First-principles data

bismuth selenide iodide (Pnma, orthorhombic), Te substituting for I (TeI), on 1 of 8 sublattice sites
functional: DFT (LDA)
cell spin magnetic moment: 1 Bohr magnetons
maximum spin magnetic moment on a single atom: 0.665 Bohr magnetons

In$_2$GaAlO$_6$ (Cm, monoclinic)
functional: r²SCAN+D4
E$_f$: -2.20 eV atom⁻¹

HfZrAs$_2$Br$_2$ (P2/m, monoclinic), two-dimensional crystal, number of layers: 2
functional: PBE+D3(BJ)
nearest-neighbor distance averaged over all atoms: 2.674 Å
thickness d from the bottommost to the topmost atom: 9.850 Å
average layer-to-layer distance: 6.277 Å

(110) dipotassium sodium aluminum hexafluoride surface (Fm$\bar{3}$m, cubic), 11.5 Å thick
functional: HSE06@PBE
electron affinity χ: 1.76 eV

TiMoCu$_2$ (Pmn2$_1$, orthorhombic)
functional: MACE-MPA-0 (machine-learned potential)
volume: 14.1 Å3/atom

body-centered cubic columbium
functional: DFT-PBE
lattice parameter a: 3.313 Å
density ρ: 8.484 g cm⁻³
nearest-neighbor distance averaged over all atoms: 2.869 Å
average distance from Nb to its 8 nearest neighbors: 2.869 Å
expt.: a = 3.301 Å (bcc, 298 K), density = 8.57 g/cm³ (bc cubic, 293 K)

(100) Ni$_2$Cu surface (I4/mmm, tetragonal), 3.7 Å thick
functional: DFT-PBEsol
WF: 4.60 eV

boron subarsenide (R$\bar{3}$m, rhombohedral), Si substituting for B (SiB) (next to 6 B), on 1 of 24 sublattice sites
functional: DFT (LDA)
computed maximum bandgap in the neighbourhood of the Fermi energy: 2.026 eV
computed gap between the highest occupied and lowest unoccupied levels: 0.000 eV
expt.: undoped B6As (R-3m): band gap = 3.47 eV (0 K, photoluminescence at 8-294 K)

Cu2SO4 (Fddd), neutral S-on-Cu antisite, 28-atom cell, from the pure elements
functional: DFT (LDA)
remark: doubtful: it includes the strain energy of another functional's geometry
defect formation energy: 0.66 eV

H2CrO2 (Cmc21), sheet, 2 layers
functional: rVV10
remark: not the ground state
computed band gap E$_g$: 0.17 eV

schiavinatoite (BNbO$_4$), (110) slab, 8.8 Å thick
functional: DFT-PBEsol
electron affinity χ: 5.17 eV

ScInN$_2$ (C2/m, monoclinic)
functional: DFT-PBE
remark: doubtful
average electron effective mass: 0.45 m0

β-gallium monosulfide (P6$_3$/mmc, hexagonal), two-dimensional crystal, 1-layer-thick film
functional: hybrid DFT (HSE06)
electron affinity χ: 3.50 eV

lithium metathioborate (I$\bar{4}$2d, tetragonal)
functional: DFT-PBEsol
computed band gap E$_g$: 2.23 eV

(001) rock-salt silver monochloride surface, 16.3 Å thick
functional: DFT-PBE
electron affinity χ: 4.48 eV
expt.: AgCl (Fm-3m): electron affinity = 3 eV

Ga$_6$PNAs$_4$ (Cm, monoclinic)
functional: DFT-PBE
average distance from P to its 4 nearest neighbors: 2.388 Å
average distance from N to its 4 nearest neighbors: 2.130 Å

Ni3Al4 (C2/m), (001) surface, 4.5 Å film
functional: vdW-DF-cx
remark: doubtful: it includes the strain energy of another functional's geometry
γ$_{surf}$: 1.87 J m⁻²

(001) rock-salt yttrium monoselenide surface (Fm$\bar{3}$m, cubic), 11.4 Å thick
functional: DFT (r2SCAN)
remark: doubtful: it includes the strain energy of another functional's geometry
γ$_{surf}$: 0.43 J m⁻²

β-tin elemental silicon (I4$_1$/amd, tetragonal), neutral interstitial N atom (N$_{i}$), 32-atom supercell, elemental reference states
functional: PBE+D3(BJ)
remark: doubtful: it includes the strain energy of another functional's geometry
defect formation energy: 0.15 eV

α-anhydrous magnesium chloride, with +2% equibiaxial strain applied parallel to (0001)
functional: DFT (LDA)
computed maximum bandgap in the neighbourhood of the Fermi energy: 4.913 eV
computed gap between the highest occupied and lowest unoccupied levels: 4.913 eV
expt.: unstrained MgCl2 (R-3m): band gap = 9.2 eV

(100) GeSiO$_4$ surface (P$\bar{4}$2$_1$m, tetragonal), 8.6 Å thick
functional: MACE-MPA-0 (machine-learned potential)
γ$_{surf}$: 0.95 J m⁻²

(11$\bar{2}$0) HgZnS$_2$ surface (P3m1, trigonal), 3.9 Å thick
functional: DFT-PBEsol
γ$_{surf}$: 0.23 J m⁻²

(11$\bar{2}$0) dicesium oxide surface (R$\bar{3}$m, rhombohedral), 8.5 Å thick
functional: HSE06@PBE
ionization energy: 3.14 eV

(001) CrB-type molybdenum monoboride surface, 10.7 Å thick
functional: DFT (r2SCAN)
nearest-neighbor distance averaged over all atoms: 2.050 Å
z$_{max}$ − z$_{min}$ of the slab's atomic positions: 9.175 Å
shortest interatomic distance d$_{min}$: 1.789 Å